Simulation summary

Formula  Symmetry  System  Method  Result  lab value
CuZn₂Mn₃O₈  C2/m  -  DFT (r2SCAN)  heat of formation -1.8 eV per atom  -
CaGeF₆  R3̄  spin polarization neglected  DFT (r2SCAN)  heat of formation -3.3 eV per atom  -
Mg₂NiRh₅B₂  P4/mbm  -  DFT (r2SCAN)  heat of formation -0.5 eV per atom  -
elpasolite K₂NaAlF₆  -  -  DD-r2SCANH  DD-r²SCANH direct–fundamental gap difference Eg,dir − Eg 0.00 eV  -
Cs2PdGeCl6  Fm-3m  -  r2SCAN+rVV10  maximum local magnetic moment 0.94 μ_B; magnetic polarization J 0.00 T  -
GdTiSbO₆  P312  -  DFT (r2SCAN)  theoretical electronic band gap 3.4 eV  -
LaTe₂S  Cmcm  -  rev-vdW-DF2  atomic volume 29 Å^3/atom  -
RbHfCl₃  P6₃/mmc  -  DFT (r2SCAN)  heat of formation -1.8 eV per atom  -
TlV₂O₅  Pmmn  -  hybrid DFT (HSE06)  theoretical minimum direct band gap 1.60 eV  -
SrCdSiS₄  I4̄  -  r2SCAN+rVV10  atomic volume 23 Å^3/atom  -
MnSnO3  R3c  -  DFT (r2SCAN)  atomic volume 12 Å^3/atom  MnSnO3 (R-3): volume 12.02 Å³/atom (diffraction)
chalcopyrite ZnGeN₂  -  -  r2SCANh  theoretical minimum direct band gap 2.87 eV; mass per unit volume 6.13 g cm⁻³; signed distance to the hull of all other phases (positive above) 8 meV atom⁻¹  ZnGeN2 (beta-NaFeO2-type orthorhombic, Pna21): band gap 3.4 eV (powder, UV-vis diffuse reflectance)
LuOs2  P63/mmc  -  DFT-LDA  net magnetization 0.0 μ_B/atom  -
AsSeS  Fdd2  -  DFT (r2SCAN)  heat of formation -0.1 eV per atom  -
Na₃VCl₆  P2₁/c  -  r2SCAN+rVV10  mass per unit volume 2.52 g cm⁻³; signed distance to the hull of all other phases (positive above) 5 meV atom⁻¹; cohesive energy per atom 3.58 eV per atom  -
CsCl-type TiTc  -  -  DFT (r2SCAN)  B0 217 GPa  -